Computed values

Q: What does PBEsol give for TaRuPt4 (F-43m) (on the lattice of TaRuNi4)?
A: The calculated energy gap is 0.00 eV.

Task: estimate the HSE06 result for Be4 C3 N8 Si1 (C2).
Answer: calculated energy gap 4.58 eV

Task: estimate the DD-RSH-CAM result for Cs3RbCu2P2 (Pm) (-1.2% biaxial strain in the (100) plane).
Answer: calculated energy gap 2.02 eV

Q: What does PBEsol give for Mg1 Sr2 Zn1 (Fm-3m)?
A: The calculated energy gap is 0.00 eV.

Task: estimate the PBEsol+DMFT result for L21 NbRu2Ga.
Answer: calculated energy gap 0.00 eV

Q: What does evGW0@r2SCAN give for Al1 As3 Ga4 N1 P1 (Cm)?
A: The calculated energy gap is 1.11 eV.

Q: What does rSCAN give for Al1 B1 N1 P1 (Pmm2) (uniaxially strained by +1.2% along [001])?
A: The calculated energy gap is 0.00 eV.

Q: What does HSE06 give for Cd2 Cs1 P2 Rb1 (P4mm)?
A: The calculated energy gap is 1.18 eV.

Task: estimate the r2SCAN result for Br4 I2 Na2 Te1 (C2/m).
Answer: calculated energy gap 1.99 eV

Task: estimate the mBEEF result for Nb1 O5 V1 (Ama2).
Answer: calculated energy gap 2.44 eV

Q: What does sX-LDA give for C3 Si2 Zr1 (Imm2) (uniaxially strained by -3% along [010])?
A: The calculated energy gap is 0.92 eV.

Task: estimate the HSE06 result for Pd5InAs (P4/mmm).
Answer: calculated energy gap 0.00 eV

In experiments on Cu2Se (phase not stated), the band gap is 1.2 eV (298 K, direct).
Q: What does HSE06 give for copper(I) selenide (Pn-3m)?
A: The calculated energy gap is 2.84 eV.

Q: What does HSE06 give for MgBe2ZnSeS3 (Cm)?
A: The calculated energy gap is 3.62 eV.

Q: What does HSE06 give for CsCl-type LaIn?
A: The calculated energy gap is 0.00 eV.

Task: estimate the HSE06 result for In2BAlAs4 (R3m).
Answer: calculated energy gap 0.00 eV

Task: estimate the GW (G0W0 from HSE06) result for Ag2 Mg1 S3 Se1 Sn1 (Cm).
Answer: calculated energy gap 1.83 eV

Q: What does PBEsol give for ZrRh2Li (P4/mmm) (+2.4% shear strain between [110] and [001])?
A: The calculated energy gap is 0.00 eV.

Q: What does HSE12 give for Ba6 Ca3 Mg1 Sr2 (Imm2) (uniaxially strained by -0.75% along [100])?
A: The calculated energy gap is 0.00 eV.

As measured, SiSe2 (phase not stated) has a band gap of 2.4 eV.
Q: What does HSE06 give for silicon diselenide (Ibam)?
A: The calculated energy gap is 2.37 eV.

Q: What does AM05 give for In1 Ni2 Sc1 (Immm)?
A: The calculated energy gap is 0.00 eV.

Task: estimate the PBEsol+D3(BJ) result for Ag1 Ba1 N2 (P4/mmm) (constrained to the BaAgO2 lattice).
Answer: calculated energy gap 0.00 eV

In experiments on unstrained CdSnP2 (chalcopyrite, I-42d), the band gap is 1.17 eV (direct, lowest interband transition A).
Q: What does HSE06 give for cadmium tin phosphide (I-42d) (constrained to the CdGeP2 lattice)?
A: The calculated energy gap is 1.66 eV.

Q: What does HSE12s give for La1 N1 Ru2 Si2 (I4/mmm) (uniaxially strained by -1.5% along [110])?
A: The calculated energy gap is 0.00 eV.

Task: estimate the LDA (VWN) result for LaAuSb (P3m1).
Answer: calculated energy gap 0.00 eV

As measured, FeSi2 (β, Cmce) has a band gap of 0.85 eV (direct).
Q: What does OFR2 give for FeSi2 (I4/mcm) (remark: not the ground state)?
A: The calculated energy gap is 0.00 eV.

Q: What does HSEsol give for Co1 In2 Ir3 Zr2 (C222) (+3% equibiaxial strain in (010))?
A: The calculated energy gap is 0.00 eV.

Experimentally, Mg1 O2 Zn1 (alloy, P63mc) has a band gap of 4.5 eV (film).
Task: estimate the HSE06 result for Mg1 O2 Zn1 (Pmmn) (+2% equibiaxial strain in (100)).
Answer: calculated energy gap 4.03 eV

Task: estimate the HSEsol result for Mg2 S3 Zn1 (P6_3/mcm) (constrained to the Mg2ZnSe3 lattice).
Answer: calculated energy gap 2.94 eV

Task: estimate the r2SCAN result for BaWS4 (I41/amd).
Answer: calculated energy gap 1.75 eV

Task: estimate the r2SCAN result for MgZnSiO4 (Imma).
Answer: calculated energy gap 3.73 eV

Task: estimate the LDA result for Cd1 S4 Sn3 (P4/mmm) (constrained to the CdSn3Se4 lattice).
Answer: calculated energy gap 0.00 eV